Compound; Space group; System; observed; Method; Remark; Volume [Å³ per atom]
Ag2Zn; I4/mmm; -1.2% biaxial strain in the (100) plane; -; optB88-vdW; -; 17.0
LiZnH3; R-3c; -; -; vdW-DF2; -; 10.6
orthorhombic Li3TaSe2Te2; Cmm2; -; -; r2SCAN; -; 33.5
CdMg4S4Se; I-4m2; -; -; SCAN+rVV10; -; 23.5
RbCrS2; R3m; -; -; PBEsol; -; 20.8
trigonal KLuSe2; P-3m1; -; -; PBEsol; -; 27.4
monoclinic MgPd2Ag; C2/m; -; -; r2SCAN; -; 15.8
tetragonal CaPdNiP2; I-4m2; +2.4% uniaxial strain along [001]; -; PET-OMat-S (machine-learned potential); -; 15.8
YCuAg; C2/m; -; -; vdW-DF2; -; 21.7
trigonal Ca3EuSn8; P-3m1; -; -; r2SCAN; -; 30.7
Mg3HfZr5N3; Cm; -; -; HSE06; -; 17.8
monoclinic ZrTaWMo; Pm; -; -; PBEsol; -; 17.2
TeSe2; C2; -0.75% biaxial strain in the (010) plane; -; rev-vdW-DF2; -; 27.7
tetragonal Pb3GeSe4; P4/mmm; -; -; PET-OMat-S (machine-learned potential); -; 28.4
monoclinic AsP3Te6; Pm; -; -; rVV10; doubtful: the cells may differ in a second way, such as a distortion that only some of them made, so their differences needn't come from the stated change; 28.7
monoclinic Rb2TeBr4I2; C2/m; -; -; r2SCAN; -; 39.3
tetragonal Zn4S2SeTe; I-4; -; -; Stillinger-Weber (force field); -; 22.8
RbCaIrH6; F-43m; -; -; r2SCAN; -; 12.8
rhombohedral Mo3Co3Al2; R32; at 12 GPa; -; r2SCAN; -; 12.6
orthorhombic KLi2P; Pmmn; -; -; PBEsol+D3; -; 20.6
cubic LaSc3N4; P-43m; -; -; r2SCAN; -; 16.2
tetragonal Zr2Ge; I4/mcm; -; -; PBEsol; -; 19.4
tetragonal Mn2PdGe; P4/mmm; -; -; HSE03; -; 15.7
monoclinic LiHg2TlTe2Se2; C2; -; -; r2SCAN; -; 31.5
rhombohedral Ga3Al2P2N3; R3m; -; -; r2SCAN; -; 14.4
TaW5Mo2; I4/mmm; -; -; r2SCAN; -; 16.0
trigonal ZrHfS3Se; P3m1; -; -; rVV10; -; 23.6
LiHg2TlSe4; I-42m; -; -; TM; -; 27.9
tetragonal Ga4NAs2Sb; I-42m; -; -; PBEsol; -; 20.3
YLuVAsO8; I-4m2; -; -; r2SCAN; -; 12.9
cubic InN; F-43m; -; InN (P63mc): volume 15.39 Å³/atom (diffraction); LDA; -; 15.0
Hf2Ir; I4/mcm; -; -; r²SCAN+SOC; -; 19.8